DFT results

When Ta4WMn (P4/mmm) is calculated with r2SCAN, the bulk resistivity times mean free path along the axis where the product is largest is 17.4 ×10⁻¹⁶ Ω m².
When Ba2Mg4GaSi3 (P-4m2, tetragonal) is calculated with r2SCAN, the cell volume per atom is 24.6 Å³ per atom.
When V2Rh6Pt (C2/m, monoclinic) is calculated with r2SCAN, the formation energy is -0.33 eV atom⁻¹.
We ran r2SCAN+rVV10 on FrCmS2 (R-3m, rhombohedral) and found that its VB1–VB2 splitting in the spin channel of the VBM is 0.01 eV.
When La2V3Ge4 (P21/c, monoclinic) is calculated with r2SCAN, the formation energy is -0.55 eV atom⁻¹.
When BaAu2SnS4 (I222, orthorhombic) is calculated with r2SCAN+rVV10 shifted to the HSE06 gap, the RI at 589 nm (along a) is 2.86, the n (E ∥ b, λ = 589 nm) is 2.81 and the index of refraction for c-polarized light (589 nm) is 2.65.
We ran r2SCAN+U on Na3TiP3O9N (P1, triclinic) and found that its average QTAIM atomic volume of Na is 9.4 Å³, its average QTAIM atomic volume of Ti is 8.0 Å³, its average QTAIM atomic volume of P is 3.0 Å³, its average QTAIM atomic volume of O is 17.2 Å³ and its average QTAIM atomic volume of N is 15.0 Å³.
In experiments on CaFeOSe (Cmc21), the band gap is 2.11 eV (polar orthorhombic layered polymorph (Cmc21), powder, diffuse reflectance UV-visible spectroscopy). When CaFeOSe (Cmc21, orthorhombic) is calculated with GW (G₀W₀@r2SCAN), the calculated E_gap is 1.91 eV.
When BaAu4In2 (I4/mmm, tetragonal) is calculated with r2SCAN, the ε_1 at 633 nm is -14 and the imaginary permittivity ε″ at 633 nm is 21.
When La2AgAu (P21/m, monoclinic) is calculated with r2SCAN, the shortest Ag–Ag distance is 2.97 angstrom and the distance between the nearest lanthanum and gold atoms is 3.12 angstrom.
When NaLi3Rh2O6 (C2/m, monoclinic) is calculated with HSE06, the largest sphere-integrated Rh moment magnitude is 0.57 μ_B and the largest sphere-integrated O moment magnitude is 0.10 μ_B.
When SrAuF6 (P-1) is calculated with r2SCAN, the magnetic moment per atom is 0.00 μB/atom.